Calculated properties

Measurements on LiMn2O4 (Fd-3m) find a formation enthalpy of -1381 kJ/mol, or -2.044 eV/atom (298 K). r²SCAN+U gives LiMn₂O₄ (lithium manganate) (space group P-3m1) an E_form of -2.01 eV atom⁻¹. r²SCAN+rVV10 gives SnLaI (space group P-3m1) an E_form of -1.15 eV atom⁻¹.